First-principles data

When SnSbF (P-6m2) is calculated with LDA (VWN), the N(E) within ~0.2 eV of E_F is 0.490 states/eV per atom and the average Fermi velocity is 6.835 10⁵ m/s.
We ran LDA on Nb3NiZn (I4mm) and found that its N(E) within ~0.2 eV of E_F is 0.705 states/eV per atom.
We ran LAK on Ti2NbMoC4 (P2/m) (on the lattice of Ti2HfMoC4) and found that its N(E) within ~0.2 eV of E_F is 0.368 states/eV per atom.
We ran LDA on Mg2CuGeO4 (Cm) (+0.75% uniaxial strain along [001]) and found that its N(E) within ~0.2 eV of E_F is 0.332 states/eV per atom.
When MoReS4 (P-6m2) is calculated with PBE, the N(E) within ~0.2 eV of E_F is 0.602 states/eV per atom.
When LiHgSn (P63/mmc) is calculated with PBE (remark: doubtful), the N(E) within ~0.2 eV of E_F is 0.420 states/eV per atom.
When ordered Zr0.25Ti0.75Si0.5Ge0.5 (Pm) (at 4 GPa) is calculated with r²SCAN, the N(E) within ~0.2 eV of E_F is 0.376 states/eV per atom.
When TiTaCoAl3 (Amm2) (+2.25% biaxial strain in the (010) plane) is calculated with rSCAN, the N(E) within ~0.2 eV of E_F is 0.441 states/eV per atom.
We ran PBE on zeta′-Au5Sn (-0.75% biaxial strain in the (0001) plane) and found that its N(E) within ~0.2 eV of E_F is 0.267 states/eV per atom, its total energy per atom referenced to zero strain is 1.032 meV per atom and its mean in-plane stress σ_∥ (positive = tensile) is -1.228 GPa.
When ordered W0.5Mo0.5GeSi (Amm2) (+3% biaxial strain in the (001) plane, other dimensions held) is calculated with LDA (remark: doubtful), the N(E) within ~0.2 eV of E_F is 0.148 states/eV per atom.
We ran optB88-vdW on NbIr3 (Pm-3m) (at 7.5 GPa) and found that its N(E) within ~0.2 eV of E_F is 0.398 states/eV per atom, its average Fermi velocity is 6.256 10⁵ m/s, its Voigt–Reuss–Hill shear modulus is 214.3 GPa, its E_VRH is 534.1 GPa, its single-crystal elastic constant C11 is 562.2 GPa and its single-crystal elastic constant C12 is 244.7 GPa.
When Li (Im-3m) is calculated with PBEsol, the N(E) within ~0.2 eV of E_F is 0.481 states/eV per atom, the average Fermi velocity is 8.371 10⁵ m/s, the direction-averaged Drude plasma frequency is 6.708 eV and the orientation-averaged ρλ product is 9.449 10⁻¹⁶ Ω m². When it is measured, the plasma energy is 6.4 eV (by fitting optical data).
When TaWSi4 (Cmmm) (-1.5% uniaxial strain along [001]) is calculated with PBEsol, the N(E) within ~0.2 eV of E_F is 0.240 states/eV per atom, the total energy per atom referenced to zero strain is 4.445 meV per atom and the axial stress under uniaxial loading (tensile positive) is -6.749 GPa.
When AlSbSeTe2 (R3m) is calculated with LDA (remark: doubtful), the N(E) within ~0.2 eV of E_F is 0.041 states/eV per atom.
When Cr3TaCN3 (P3m1) is calculated with PBE, the N(E) within ~0.2 eV of E_F is 0.415 states/eV per atom.
When MoReS2Te2 (P3m1) (-3% biaxial strain in the (0001) plane) is calculated with optB88-vdW, the N(E) within ~0.2 eV of E_F is 0.378 states/eV per atom.